{"formula": "nickeline (NiAs)", "sg": "#194", "case": "at 7.5 GPa", "lab value": "NiAs (P63/mmc) at ambient pressure: volume = 14.07 Å³/atom (diffraction)", "xc": "PET-OMat-S (machine-learned potential)", "atomic volume [Å³ per atom]": 14}
{"formula": "PbTaGe2", "sg": "#25", "xc": "AM05", "remark": "without LO-TO splitting", "ω_max(Γ) [1/cm]": 261}
{"formula": "ZnGeN2", "sg": "#160", "lab value": "ZnGeN2 (Pna21): highest zone-centre phonon = 785.9 cm⁻¹ (single crystal, polarized micro-Raman)", "xc": "DFT-PBE", "remark": "without LO-TO splitting", "ω_max(Γ) [1/cm]": 723}
{"formula": "ordered HgS0.5Se0.5", "sg": "#160", "xc": "DFT (LDA)", "remark": "doubtful", "c [angstrom]": 20.68}
{"formula": "ordered TlBr0.5I0.5", "sg": "#123", "xc": "DFT-PBE", "bulk modulus B [GPa]": 15}
{"formula": "SrGa2P2", "sg": "P63/mmc", "xc": "PET-OMAD-S (machine-learned potential)", "remark": "without LO-TO splitting", "ω_max(Γ) [1/cm]": 309}
{"formula": "PbGe5", "sg": "#156", "xc": "r2SCAN+SOC", "average DOS within approximately ±0.2 eV of the Fermi level [states/eV per atom]": 0.118}
{"formula": "ordered CdS0.5Se0.5", "sg": "#115", "xc": "PET-MAD-S 1.6 (machine-learned potential)", "formation energy [eV atom⁻¹]": -0.8}
{"formula": "FeCoNi2B4", "sg": "#8", "xc": "MACE-MPA-0 (machine-learned potential)", "transverse sound velocity vt of the polycrystalline aggregate [km/s]": 4.058, "θD from the mean sound velocity [K]": 677.0}
{"formula": "Mg2HgO3", "sg": "#164", "xc": "MACE-MPA-0 (machine-learned potential)", "formation energy [eV atom⁻¹]": -1.9}
{"formula": "Zn2SnSiO6", "sg": "#146", "case": "-1.2% biaxial strain in the (0001) plane", "xc": "DFT-r2SCAN", "remark": "doubtful", "orientationally averaged effective hole mass (harmonic average) [m₀]": 1.917}
{"formula": "SbSBr", "sg": "#62", "case": "+1.5% biaxial strain in the (001) plane", "lab value": "unstrained SbSBr (Pnma): optical gap = 2.2 eV (approximate, light absorption)", "xc": "GLLB-SC", "theoretical band gap [eV]": 2.7}
{"formula": "BiRuLa2O6", "sg": "#146", "case": "at 5 GPa", "xc": "SCAN", "average DOS within approximately ±0.2 eV of the Fermi level [states/eV per atom]": 0.334, "spin polarisation in the vicinity of the Fermi level [%]": -99.99, "maximum spin magnetic moment on a single atom [Bohr magnetons]": 0.793}
{"formula": "ThSbSe", "sg": "P4/nmm", "xc": "SevenNet-0 (machine-learned potential)", "bulk modulus B [GPa]": 72}
{"formula": "TiSi3O8", "sg": "#166", "case": "-1.5% biaxial strain in the (11-20) plane", "xc": "DFT-PBEsol", "cell length a [angstrom]": 5.343, "c [angstrom]": 53.08, "crystallographic density Dx [g/cm^3]": 1.945, "mean distance to the closest neighbouring atom [angstrom]": 1.622, "distance from silicon to the closest atom in its first coordination shell [angstrom]": 1.598, "largest Si–ligand distance in the first coordination shell [angstrom]": 1.632}
{"formula": "Cs2MnSe2", "sg": "Ibam", "xc": "r2SCANh", "magnetization M [μB/atom]": 1.0}